Calculated properties

PBE gives gallium antimonide (+1% biaxial strain in the (001) plane) (remark: without LO-TO splitting) a highest zone-center phonon frequency of 208 cm-1. When GaSb (F-43m) is measured, the highest zone-centre phonon is 226 cm⁻¹ (by Raman scattering, on a bulk sample).
PBEsol gives hcp Fe in P63/mmc (remark: without LO-TO splitting) a highest zone-center phonon frequency of 341 cm-1.
PET-MAD-S 1.6 (machine-learned potential) gives Au1 Lu1 Os1 Y1 in F-43m (remark: without LO-TO splitting) a highest zone-center phonon frequency of 171 cm-1.
rev-vdW-DF2 predicts that germanium(IV) iodide in P-43m (on the lattice of SnI4) (remark: without LO-TO splitting) has a highest zone-center phonon frequency of 231 cm-1.
MACE-MPA-0 (machine-learned potential) gives As1 K1 O3 Zn4 in P-6m2 (remark: without LO-TO splitting) a highest zone-center phonon frequency of 544 cm-1.
SevenNet-0 (machine-learned potential) predicts that HfZr2Ti3N6 in P3m1 (remark: without LO-TO splitting) has a highest zone-center phonon frequency of 553 cm-1.
GFN1-xTB (tight binding) gives Ge1 Si1 Sn2 in Pmm2 (remark: without LO-TO splitting) a highest zone-center phonon frequency of 345 cm-1.
r²SCAN gives glaserite-type K3NaSe2O8 in P-3m1 (remark: without LO-TO splitting) a highest zone-center phonon frequency of 929 cm-1.
PET-OMAD-S (machine-learned potential) predicts that vacancy-ordered double perovskite cesium hexachlorostannate(IV) (remark: without LO-TO splitting) has a highest zone-center phonon frequency of 293 cm-1. Experimentally, it has a highest zone-centre phonon of 308 cm⁻¹ (vacancy-ordered double perovskite, powder, Raman spectroscopy).
GFN1-xTB (tight binding) gives h-BN in P63/mmc (+1.5% biaxial strain in the (0001) plane) (remark: without LO-TO splitting) a highest zone-center phonon frequency of 1168 cm-1. As measured, unstrained BN (hexagonal, AA' stacking, P63/mmc) has a highest zone-centre phonon of 1367 cm⁻¹ (infrared spectroscopy).
EAM (force field) predicts that CoPt2Cu in P2/m (remark: without LO-TO splitting) has a highest zone-center phonon frequency of 248 cm-1.
LDA gives α-germanium monotelluride in R3m (remark: without LO-TO splitting) a highest zone-center phonon frequency of 135 cm-1. In experiments on it, the highest zone-centre phonon is 140 cm⁻¹ (rhombohedral, A1 mode, Raman).
PET-OMAD-S (machine-learned potential) gives ZrTi5N6 in C2/m (remark: without LO-TO splitting) a highest zone-center phonon frequency of 618 cm-1.
PBE predicts that an ultrathin sheet of Ga2 S1 Se1 (remark: without LO-TO splitting) has a highest zone-center phonon frequency of 333 cm-1.
PBE predicts that Cd1 Hg1 S4 Zn2 in P3m1 (at 4 GPa) (remark: without LO-TO splitting) has a highest zone-center phonon frequency of 346 cm-1.
PBEsol gives O6 Sr2 Ti1 Zr1 in Fm-3m (on the lattice of Ba2ZrTiO6) (remark: without LO-TO splitting) a highest zone-center phonon frequency of 787 cm-1.